First-principles data

* tetragonal InAl2NAs2 [#119]: PET-OMat-S (machine-learned potential) volume 19.7 Å³/atom
* t-hafnium oxide, (001) in-plane biaxial strain of -2%: MACE-MPA-0 (machine-learned potential) volume 10.9 Å³/atom; vs experimental value: unstrained HfO2 (P21/c): volume 11.53 Å³/atom (diffraction)
* TiSi4C5 [R3m], +1% biaxial strain in the (0001) plane: PBEsol volume 11.0 Å³/atom
* monoclinic PdAu4Cu3Sn4 [#12], +1.6% [010] uniaxial strain: PBE volume 19.0 Å³/atom
* rhombohedral Ti3W3Ru7 [#160], (0001) in-plane biaxial strain of +1.2%: PET-OMat-S (machine-learned potential) volume 15.4 Å³/atom
* rhombohedral YAgOSe [#160], at 12 GPa: PBE volume 16.8 Å³/atom
* monoclinic W3ZrSi5 [#8]: r2SCAN volume 15.0 Å³/atom
* orthorhombic In5GaN6 [#25], (001) in-plane biaxial strain of +4.5%: GFN1-xTB (tight binding) volume 17.1 Å³/atom
* Rb [Im-3m], +3% uniaxial strain along [001]: PET-OMAD-S (machine-learned potential) volume 83.5 Å³/atom; vs experimental value: unstrained Rb (Im-3m): volume 87.10 Å³/atom (5 K, diffraction)
* tetragonal WMoSe6 [#99]: PBEsol volume 33.0 Å³/atom
* BaSrZr2O6 [Fmm2]: PET-MAD-S 1.6+D3(BJ) (machine-learned potential) (remark: doubtful: the cells may differ in a second way, such as a distortion that only some of them made, so their differences needn't come from the stated change) volume 14.2 Å³/atom
* orthorhombic ZrPtGe2 [#31], (010) in-plane biaxial strain of +1.2%: PBEsol volume 17.5 Å³/atom
* trigonal CdHgZn2S4 [#156]: MACE-MPA-0 (machine-learned potential) volume 23.3 Å³/atom
* hexagonal WSSe [#187], (0001) in-plane biaxial strain of +0.8%: PET-MAD-S 1.6+D3(BJ) (machine-learned potential) volume 19.5 Å³/atom
* W2CoPt [Pmm2]: optB86b-vdW volume 14.3 Å³/atom
* titanium dioxide-II, (100) in-plane biaxial strain of -2%: rigid-ion Morse (force field) volume 10.2 Å³/atom; vs experimental value: unstrained TiO2 (P42/mnm): volume 10.38 Å³/atom (diffraction)
* monoclinic Ge3Si7 [#8], -1.2% [100] uniaxial strain: PBE volume 21.3 Å³/atom
* monoclinic Ge3Sb2S3Te3 [#8], (100) in-plane biaxial strain of -0.75%: r2SCAN volume 28.1 Å³/atom
* monoclinic ZrV3O8 [#12], -3% [010] uniaxial strain: PBEsol volume 10.3 Å³/atom
* trigonal Ba2SrNb3O9 [#164]: PBE volume 13.9 Å³/atom
* Ge15Si [P3m1], -1.2% biaxial strain in the (0001) plane: PBE volume 23.3 Å³/atom
* rhombohedral TlGa3AlSb5 [#160]: PBEsol volume 30.3 Å³/atom
* rhombohedral YInAlGaO6 [#146], (0001) in-plane biaxial strain of +0.5%: PBEsol volume 10.7 Å³/atom
* tetragonal K2BaGeO4 [#82]: WC volume 19.7 Å³/atom